Calculated properties

Calculations on rhombohedral ordered Cs0.5Rb0.5Au (space group No. 166) with DFT (PBE) yield a ρ of 5.28 g/cm^3, an energy relative to competing phases of 12 meV atom⁻¹ and a cohesive energy of the solid of 2.18 eV atom⁻¹.

Calculations on monoclinic ordered Cd0.5Zn0.5Cl2 (space group No. 10) with r2SCAN+rVV10 yield an average volume per atom of 24.6 Å³/atom.

With diffusion Monte Carlo on cohesion (with LDA's fixed nodes, against r2SCAN+rVV10), we obtain for monoclinic IO2 (space group No. 14) a DMC correction to E_coh of -0.38 eV atom⁻¹.

Calculations on Heusler AlTiRu2 with DFT (PBE) yield an average volume per atom of 14.1 Å³/atom.

With an optimally tuned hybrid with spin-orbit coupling, we obtain for hexagonal WSe2 (space group No. 187) a theoretical band gap of 1.42 eV. Experiment gives WSe2 (P-6m2) an optical gap of 1.74 eV (film, 1 layer, 0 K, photoluminescence of the neutral exciton).

With hybrid DFT (HSE06), we obtain for monoclinic ThAu2SrO4 (space group No. 10) an average volume per atom of 19.1 Å³/atom.

Calculations on cubic Cd2Ca (space group No. 227) with DFT (PBE) yield a ρ of 5.66 g/cm^3, an energy relative to competing phases of 20 meV atom⁻¹, a cohesive energy of the solid of 1.46 eV atom⁻¹ and a N(E_F) of 0.55 per eV per atom.

With DFT (PBE), we obtain for orthorhombic LuSCl (space group No. 59) a ρ of 4.52 g/cm^3, an energy relative to competing phases of -10 meV atom⁻¹ and a cohesive energy of the solid of 5.04 eV atom⁻¹.

Calculations on RbSc2F7 (space group P4/mmm) with DFT (r2SCAN) yield an average volume per atom of 17.3 Å³/atom.

With r2SCAN+U with independent particles and HSE06's gap, where absorption reaches 1 per μm, we obtain for tetragonal Fe3O4 (space group No. 141) (gap: HSE06, wavelength: 589, thickness: 500) (remark: by direct transitions alone, 1.88 eV above the indirect gap) an absorption onset (α = 1 μm⁻¹) of 2.53 eV.

Calculations on tetragonal MnLiN (space group No. 131) with DFT (r2SCAN) yield a ρ of 4.24 g/cm^3, an energy relative to competing phases of 105 meV atom⁻¹ and a cohesive energy of the solid of 3.69 eV atom⁻¹.

With DFT (r2SCAN), we obtain for KMnFeAs2 (space group Cccm) an average volume per atom of 22.8 Å³/atom.